DFT results

With DFT-r2SCAN, we obtain for Sr2ScNbO6 [P21/c] a lattice constant a of 5.701 Å, a lattice constant b of 5.706 Å and a lattice constant c of 9.861 Å. Measurements on it find a = 5.705, b = 5.697 Å (295 K, neutron powder diffraction, on the paper's own axes).
With DFT-HSE06, we obtain for Cs4Cl3Br [I4/mmm] a lattice constant a of 7.126 Å, a lattice constant c of 14.23 Å, a density of 3.299 g/cm³, a mean distance to the nearest neighbour of 3.525 Å and a shortest distance between two atoms of 3.468 Å.
Calculations on Rh substituting for In (Rh_{In}) in orthorhombic InS (dopant: Rh, 6.25%) with DFT-PBEsol yield a lattice constant a of 3.953 Å, a lattice constant b of 11.10 Å, a lattice constant c of 3.959 Å, a mean distance from the doped site to its 4 nearest neighbours of 2.374 Å and a change in volume per atom of -5.920 %.
With DFT-PBEsol, we obtain for Cr5Rh [P4/mmm] (remark: doubtful) a lattice constant a of 2.830 Å, a lattice constant c of 8.787 Å, a density of 8.560 g/cm³, a mean distance to the nearest neighbour of 2.440 Å and a shortest distance between two atoms of 2.396 Å.